Simulation summary

At the rSCAN level, LiPd₂Sb (Fm-3m) shows an electronic DOS in a window of about ±0.2 eV centered on the Fermi energy of 0.381 states/eV per atom and a mean magnitude of the group velocity on the Fermi surface of 8.601 10⁵ m/s. At the HISS level, GeZr₂C₂Sn (I-4m2) shows a calculated Eg of 0.00 eV. At the WC level, BiNiO3 (Pm-3m) shows an average volume per atom of 10.8 Å³/atom. According to r²SCAN+rVV10, VHf₃S₄Te₄ (P3m1) (sheared by +3.6% between the [11-20] and [0001] axes) (remark: doubtful: the cells may differ in a second way, such as a distortion that only some of them made, so their differences needn't come from the stated change) has an electronic DOS in a window of about ±0.4 eV centered on the Fermi energy of 0.308 states/eV per atom, a spin polarization near EF of 34.62 %, a largest local magnetic moment (spin contribution) of 1.622 Bohr magnetons and an E_strained − E_unstrained of -0.349 meV atom⁻¹. Experiment gives unstrained ScCuO2 (3-layer polytype, R-3m) an optical gap of 3.88 eV (powder, UV-vis absorption spectra). At the HSE06 level, 3R-ScCuO₂ ((0001) in-plane biaxial strain of +1.5%) shows a calculated Eg^dir of 3.720 eV, a direction-averaged hole mass mh (harmonic mean) of 3.360 m_0, an E_strained − E_unstrained of 3.819 meV atom⁻¹ and an avg. in-plane stress (+ = tension) of 3.529 GPa. According to LDA, NbPt5Pd2 (I4/mmm) has an electronic DOS in a window of about ±0.2 eV centered on the Fermi energy of 0.963 states/eV per atom. At the PBEsol level, TaRhGa (Pnma) (with the lattice vectors of ScRhGa) shows an electronic DOS in a window of about ±0.4 eV centered on the Fermi energy of 0.675 states/eV per atom. At the PET-MAD-S 1.6 (machine-learned potential) level, CaWF₆ (Fm-3m) shows a heat of formation of -3.11 eV/atom. According to TPSS, YbAu₂ (Fd-3m) has an electronic DOS in a window of about ±0.2 eV centered on the Fermi energy of 0.554 states/eV per atom. According to rMS-RPBEl, V₄WIr₅ (P4/mmm) (remark: doubtful: it includes the strain energy of another functional's geometry) has a heat of formation of -0.50 eV/atom. According to optB88-vdW, AgAlPbTe₄ (I-4) has an electronic DOS in a window of about ±0.2 eV centered on the Fermi energy of 0.157 states/eV per atom. At the r2SCAN level, TiSi₃NbC₅ (P3m1) (-1% axial strain in the [0001] direction) shows a lattice constant a of 3.191 Å, a c of 13.18 Å, a ρ of 4.075 g/cm3, a mean nearest-neighbour (NN) spacing of 1.923 Å, a shortest Nb nearest-neighbour distance of 2.015 Å and a largest Nb–ligand distance in the first coordination shell of 2.158 Å. At the PBEsol level, LaY₅As₆ (C2/m) ((010) in-plane biaxial strain of -1%) shows an electronic DOS in a window of about ±0.4 eV centered on the Fermi energy of 0.142 states/eV per atom, an E_strained − E_unstrained of 2.479 meV atom⁻¹ and an avg. in-plane stress (+ = tension) of -1.637 GPa. At the LDA level, Pd₂Ni₂GeTi (P4mm) shows an electronic DOS in a window of about ±0.2 eV centered on the Fermi energy of 0.408 states/eV per atom. At the PBEsol level, Cu8Ge (I4/mmm) shows an electronic DOS in a window of about ±0.2 eV centered on the Fermi energy of 0.290 states/eV per atom. According to PBEsol+SOC, AuAg (R-3m) has a calculated Eg of 0.00 eV.